Simulation summary

LiAlSi2O6 in C2/c
functional: PBE0
calculated band gap: 8.30 eV

Ba in Im-3m
functional: MS2
isotropic shear modulus: 5.81 GPa
isotropic Young's modulus: 14.2 GPa
isotropic Poisson's ratio: 0.218
elastic constant C11: 11.7 GPa
elastic constant C12: 6.7 GPa
elastic constant C13: 6.7 GPa
lab value: shear modulus = 4.8 GPa, Young's modulus = 12.8 GPa (A2, 298 K), Poisson's ratio = 0.28 (A2, 298 K), C11 = 12.6 GPa (single crystal), C12 = 8 GPa (single crystal)

α-iron sesquioxide in R3̄c, #167
functional: AM05
calculated least direct gap: 0.34 eV
lab value: smallest direct gap = 2.58 eV (corundum, photoelectrochemical spectral response)

CaMgSi in Pnma
functional: LAK
lattice constant a: 7.446 Å
lattice constant b: 4.419 Å
lattice constant c: 8.227 Å
lab value: a = 7.482, b = 4.432, c = 8.313 Å (on the paper's own axes)

K₂Sn₂S₅ in C2/c, #15
functional: BLYP
volume: 30.0 Å³ per atom

FeSi-type PtAl
functional: HSEsol
volume: 14.2 Å³ per atom

EuCdGeS4 in Ama2
functional: optB88-vdW
lattice constant a: 10.181 Å
lattice constant b: 10.104 Å
lattice constant c: 6.501 Å

Mn₂ZnAs₂ in P3̄m1, #164, single point on the r2SCAN geometry
functional: r²SCANh
calculated band gap: 1.15 eV

hübnerite (manganese tungsten oxide)
functional: optB88-vdW
energy of formation: -2.22 eV per atom
lab value: formation enthalpy = -1305.8 kJ/mol, or -2.2556 eV/atom (monoclinic, 298 K)

cobalt triphosphide skutterudite
functional: GGA-PBE
lattice constant a: 7.725 Å
lab value: a = 7.707 Å (skutterudite, 298 K)

zinc-blende GaSb in F-43m
functional: PBE+D3
elastic constant C33: 78.7 GPa
elastic constant C44: 39.5 GPa
elastic constant C66: 39.5 GPa
lab value: C44 = 43.2 GPa (cubic)

beta-silver orthomolybdate
functional: revPBE+D3
remark: D3 may have made this false
volume: 14.5 Å³ per atom
lab value: volume = 14.45 Å³/atom (298 K, diffraction)

B4C in Cm
functional: PET-MAD (a learned potential that was trained on r²SCAN), at its own relaxed structure and not DFT's
volume: 7.2 Å³ per atom

galena (PbS) in Fm-3m
functional: PET-OMat (a learned potential that was trained on PBE), at its own relaxed structure and not DFT's
energy of formation: -0.54 eV per atom
lab value: formation enthalpy = -23.5 kcal/mol (298 K)

rhombohedral bismuth iron oxide in R3c, #161
functional: HSE
lattice constant a: 5.578 Å
lattice constant c: 13.973 Å
lab value: a = 5.58, c = 13.9 Å (rhombohedral R3c perovskite, 298 K, hexagonal axes)

TbVO4 in I41/amd
functional: PBE+U
lattice constant a: 7.227 Å
lattice constant c: 6.337 Å
lab value: a = 7.166, c = 6.317 Å (zircon, powder x-ray diffraction)

ScAg2 in I4/mmm
functional: HSE
energy of formation: -0.29 eV per atom

IrSb3 in Im-3
functional: vdW-DF3-opt2
lattice constant a: 9.350 Å
lab value: a = 9.253 Å (skutterudite, 298 K)

spinel zinc thiochromite in Fd3̄m, #227
functional: r²SCAN+D4
isotropic shear modulus: 47.3 GPa
isotropic Young's modulus: 122 GPa
isotropic Poisson's ratio: 0.295
elastic constant C11: 148 GPa
elastic constant C12: 75.2 GPa
elastic constant C13: 75.2 GPa

erbium vanadate (ErVO₄) in I4₁/amd, #141
functional: r²SCANh
elastic constant C33: 346 GPa
elastic constant C44: 53.0 GPa
elastic constant C66: 21.3 GPa
lab value: C33 = 313 GPa (Brillouin scattering), C44 = 50.1 GPa (Brillouin scattering), C66 = 17.7 GPa (Brillouin scattering)

Ba3Ta2Se9 in P21/c
functional: rVV10
volume: 29.4 Å³ per atom
lab value: volume = 28.37 Å³/atom (273 K, diffraction)

antifluorite dilithium selenide in Fm3̄m, #225
functional: rev-vdW-DF2
calculated band gap: 2.94 eV

RbY(TeO₃)₂ in Pnma, #62
functional: BLYP
volume: 20.7 Å³ per atom
lab value: volume = 17.90 Å³/atom (298 K, diffraction)

cubic double perovskite strontium aluminum niobate
functional: RPBE
volume: 12.4 Å³ per atom

hcp Ru in P63/mmc
functional: r²SCAN+D3
elastic constant C33: 715 GPa
elastic constant C44: 205 GPa
elastic constant C66: 213 GPa
lab value: C33 = 633.7 GPa (hcp, single crystal, 173 K), C44 = 185.3 GPa (hcp, single crystal, 173 K), C66 = 191.3 GPa (hcp, single crystal, 173 K)

BaNd2CuO5 in P4/mbm
functional: PBE0
energy of formation: -2.73 eV per atom

MnSO4 in Cmcm
functional: HSE06+D3
remark: D3 may have made this false
volume: 11.8 Å³ per atom
lab value: volume = 12.09 Å³/atom (diffraction)

tetragonal pentatantalum trisilicide, single point on the r2SCAN geometry
functional: RPA
energy of formation: -0.60 eV per atom
lab value: formation enthalpy = -335 kJ/mol (298 K)

Pd₂Al in Pnma, #62
functional: PBE+D3
volume: 14.1 Å³ per atom

hexagonal tungsten monocarbide
functional: PET-OMATPES (a learned potential that was trained on r²SCAN), at its own relaxed structure and not DFT's
energy of formation: -0.17 eV per atom
lab value: formation enthalpy = -9.1 kcal/mol (hexagonal)

TmAu₃ in Pmmn, #59
functional: r²SCANh
volume: 19.1 Å³ per atom
lab value: volume = 18.83 Å³/atom (diffraction)

KIn(TeO₃)₂ in Pnma, #62
functional: r²SCAN
cohesive energy: 3.97 eV per atom